Computed values

Within SCAN, wurtzite ZnS (space group P63mc) is found to have a volume of 19 Å³ per atom. In experiments on it, the volume is 19.81 Å³/atom (diffraction).
Within HSE06+D3, Pb2MnO4 (space group P-421c) is found to have a computed band gap of 2.6 eV.
CsYZnSe3 (space group Cmcm, No. 63) (lattice parameters and atomic positions from r2SCAN+rVV10) was studied in G0W0 and the Bethe-Salpeter equation, for the lowest exciton, which may be dark or indirect, where its computed optical gap equals 3.44 eV. As measured, CsYZnSe3 (Cmcm) has a band gap of 2.29 eV (orthorhombic, single crystal, (001) face).
Within r²SCAN, BaFe2Se3 (space group Pnma) is found to have a spin moment of Fe of 3.20 μB. In experiments on it, the ordered moment is 2.8 μB (orthorhombic Pnma, powder, for Fe, neutron scattering).
Within revPBE+D3, cubic BaZrO3 (space group Pm-3m, No. 221) (remark: of the electrons alone, at long wavelengths) is found to have a refractive index of 2.20 and a birefringence of 0.000.
stibnite-type Bi2S3 (lattice parameters and atomic positions from r2SCAN+rVV10) was studied in DD-RSH-CAM with spin-orbit coupling, where its computed band gap equals 1.5 eV. Experiment gives it a band gap of 1.3 eV (298 K).
TlPbI3 (space group Cmcm, No. 63) was studied in r²SCAN, where its energy of formation equals -0.8 eV per atom.
antifluorite Na2Te was studied in revTPSS, where its energy of formation equals -1.0 eV per atom. Experimentally, it has a formation enthalpy of -82 kcal/mol (CaF2 type, 298 K).
spinel ZnCr2S4 (space group Fd-3m) was studied in HSE06+D3 (remark: D3 may have made this false), where its computed least direct gap equals 1.77 eV.
Within GGA-PBEsol, Na2ZnGe2S6 (space group Cc, No. 9) is found to have an energy of formation of -0.7 eV per atom.
CaO was studied in vdW-DF3-opt2, where its computed band gap equals 3.6 eV. Measurements on it find a band gap of 7.0 eV (NaCl type, approximate value).
cubic CrN was studied in r²SCAN0, where its lattice constant a equals 4.146 Å. In the lab, it shows a = 4.14 Å (X-ray diffraction).
AlB2-type TiB2 (space group P6/mmm) was studied in BLYP, where its isotropic shear modulus equals 231 GPa, its isotropic Young's modulus equals 522 GPa, its isotropic Poisson's ratio equals 0.130, its elastic constant C11 equals 604 GPa, its elastic constant C12 equals 68.8 GPa and its elastic constant C13 equals 94.3 GPa. Experimentally, it has a shear modulus of 259 GPa (ceramic, extrapolated to zero porosity), a Young's modulus of 560 GPa (298 K), a Poisson's ratio of 0.11 (AlB2 type), a C11 of 690 GPa (single crystal), a C12 of 49 GPa (by resonant ultrasound spectroscopy, on a single crystal) and a C13 of 93 GPa (single crystal, dynamic resonance).
orthorhombic CsPbBr3 was studied in optB88-vdW (remark: it relaxed far from the starting structure), where its lattice constant a equals 8.544 Å, its lattice constant b equals 11.813 Å and its lattice constant c equals 7.859 Å. When it is measured, a = 8.244, b = 11.735, c = 8.198 Å (293 K, diffraction, on the paper's own axes).
Ta5Ge3 (space group I4/mcm, No. 140) was studied in rev-vdW-DF2, where its volume equals 17 Å³ per atom.
PrFe4P12 (space group Im-3) was studied in LAK (remark: 4f moments left out), where its spin moment of Fe equals 0.18 μB.
Within BEEF-vdW, Dy4GaSbS9 (space group Aea2, No. 41) (remark: 4f levels left out) is found to have a computed least direct gap of 2.36 eV. Experimentally, it has a band gap of 2.58 eV (orthorhombic).
Within rev-vdW-DF2, AuIn2 (space group Fm-3m) is found to have an energy of formation of -0.2 eV per atom. Experimentally, it has a formation enthalpy of -18 kcal/mol (298.15 K).
Within r²SCAN, tetragonal CsAuCl3 perovskite (space group I4/mmm, No. 139) is found to have a lattice constant a of 7.463 Å and a lattice constant c of 10.972 Å. In the lab, it shows a = 7.49, c = 10.87 Å (tetragonal perovskite superlattice).
C40 CrSi2 (space group P6_222, No. 180) was studied in r²SCAN0, where its computed least direct gap equals 2.60 eV. When it is measured, the smallest direct gap is 0.67 eV (optical absorption).
antifluorite Na2Se (lattice parameters and atomic positions from r2SCAN+rVV10) was studied in G0W0 from r²SCAN, where its computed band gap equals 4.2 eV.
Within LAK, β-K2SO4 is found to have an elastic constant C33 of 73.9 GPa, an elastic constant C44 of 17.4 GPa and an elastic constant C66 of 24.6 GPa.
Within r²SCANh, rock-salt BaO (space group Fm-3m, No. 225) is found to have a bulk modulus of 77 GPa. As measured, it has a bulk modulus of 68.5 GPa.
pseudo-hollandite TlCr5Se8 was studied in LDA, where its spin moment of Cr equals 2.27 μB.
KVO3 (space group Pbcm, No. 57) was studied in PBE0 (remark: of the electrons alone, at long wavelengths), where its refractive index equals 1.70 and its birefringence equals 0.0819. Experiment gives it a refractive index of 1.842 (at 589 nm, middle principal value) and a size of the birefringence of 0.142.
Within B3LYP, alpha-CsCl is found to have a lattice constant a of 4.259 Å. Experimentally, it has a = 4.12 Å (CsCl structure, 293 K).
Within r²SCAN0, anatase TiO2 is found to have a computed least direct gap of 5.13 eV. In experiments on it, the smallest direct gap is 3.98 eV (anatase, experiment quoted from earlier work).
Within GGA-PBE, OsO4 (space group C2/c) is found to have a lattice constant a of 10.118 Å, a lattice constant b of 5.056 Å, a lattice constant c of 9.391 Å and a cell angle β of 116.21 degrees.
NaAlGe (space group P4/nmm, No. 129) was studied in GGA-PBEsol, where its longitudinal speed of sound equals 4.61 km/s, its transverse speed of sound equals 2.62 km/s and its Debye temperature equals 314 K.
monoclinic K3YF6 was studied in r²SCAN0, where its computed band gap equals 10.0 eV.
Within revTPSS, rock-salt SrSe (space group Fm-3m) is found to have a TO phonon at Γ of 135 cm⁻¹. Measurements on SrSe (Fm-3m) find a zone-centre TO phonon of 141 cm⁻¹.
Within r²SCAN+rVV10 with independent particles and HSE06's gap, where absorption reaches 1 per μm, Cs2CdSn3Se8 (space group P212121) (on the r2SCAN+rVV10 structure) is found to have a computed optical gap of 2.10 eV. Experimentally, it has a band gap of 2.16 eV (orthorhombic).